Calculations on WHfO5 in Pmn2_1 (+0.5% biaxial strain in the (010) plane) with PET-MAD-S 1.6 (machine-learned potential) yield an energy relative to the unstrained structure of 0.785 meV per atom and a half-trace of the in-plane stress tensor (compression negative) of 1.699 GPa.

Calculations on cubic yttrium(III) oxide in Ia-3 (-1.2% biaxial strain in the (001) plane) with r²SCAN yield a conduction-band effective mass of 0.55 m_e.

Calculations on Th2N2Se in I4/mmm with GGA-PBEsol yield a static ε_r of 42.5.

Calculations on In2PAs in R3m with GGA-PBE yield a V/N of 28.0 Å^3/atom.

Calculations on Sn2SbNbO6 in Amm2 with MACE-MPA-0 (machine-learned potential) yield a lowest zone-center optical phonon frequency (negative if imaginary) of -95.12 cm⁻¹.

With LDA, we obtain for lanthanum copper oxysulfide (LaCuOS) in P4/nmm (+2% biaxial strain in the (001) plane) a mean clamped-ion dielectric constant of 7.720 and an orientationally averaged refractive index in the long-wavelength limit of 2.778.

With GGA-PBEsol, we obtain for Cu2Au in P-3m1 a V/N of 13.7 Å^3/atom.

Calculations on ordered Ge1.5Si1.5N4 in P-6 with GGA-PBE (remark: doubtful) yield a directionally averaged hole effective mass (harmonic mean) of 4.444 m_e.

With LDA, we obtain for 2H-WSSe in P63mc an E_form of -0.80 eV per atom.

Calculations on Pd2Si in Fm-3m (+1.5% biaxial strain in the (001) plane) with r²SCAN yield a lowest zone-center optical phonon frequency (negative if imaginary) of 175.0 cm⁻¹.

Calculations on ordered Ge0.1Si0.9 in R3m with GFN1-xTB (tight binding) yield a directionally averaged hole effective mass (harmonic mean) of 0.291 m_e.

With SevenNet-l3i5 (machine-learned potential), we obtain for Sb2Fe2P3Cl3 in Pmm2 (remark: doubtful: it relaxed to a cell whose proportions differ from the given one's by over 8%; without LO-TO splitting) a highest phonon wavenumber at q = 0 (without LO–TO splitting) of 507 cm⁻¹.

Calculations on Al2GaPAs2 in P3m1 with GW (G₀W₀@PBE) yield a calculated smallest valence-to-conduction band gap at the same k-point of 1.859 eV.

Calculations on trigonal trimagnesium diantimonide (-2.25% biaxial strain in the (0001) plane) with GW (G₀W₀@PBEsol) yield a calculated energy band gap of 0.68 eV. As measured, unstrained Mg3Sb2 (α, P-3m1) has a band gap of 0.82 eV (298 K).

With optB88-vdW, we obtain for ordered SnSe0.5Te1.5 in P3m1 an E_form of -0.06 eV per atom.

Calculations on dipotassium tritelluride (K2Te3) in Pnma (+2.25% biaxial strain in the (001) plane) with PBE+D3(BJ) (remark: doubtful: the k-points may have missed a band edge, or a crossing of bands) yield a calculated smallest valence-to-conduction band gap at the same k-point of 0.880 eV.

Calculations on trilithium antimonide (Li3Sb) in Fm-3m with GGA-PBEsol yield a V/N of 17.2 Å^3/atom. In experiments on it, the volume is 17.64 Å³/atom (diffraction).

With rev-vdW-DF2, we obtain for cubic PbTiO3 in Pm-3m (at 10 GPa) a calculated smallest valence-to-conduction band gap at the same k-point of 1.559 eV.

With B3LYP, we obtain for RbTl5Cl5Br in Pmmm a calculated energy band gap of 3.87 eV.

Calculations on ZrPbNAs in P3m1 (at 1 GPa) with rev-vdW-DF2 yield a volumetric strain of -1.532 %.

Calculations on Mg5Cu2O7 in I4/mmm with GGA-PBE yield a V/N of 9.6 Å^3/atom.

With GGA-PBE, we obtain for KSn2PCl6 in P4/mmm a calculated energy band gap of 0.00 eV.

Calculations on VTaSe5 in Pm (+2% biaxial strain in the (001) plane, other dimensions held) with HSE03 yield a calculated energy band gap of 0.64 eV.

With LAK, we obtain for Mo3Cu in R-3m (remark: doubtful: it includes the strain energy of another functional's geometry) an E_form of 0.45 eV per atom.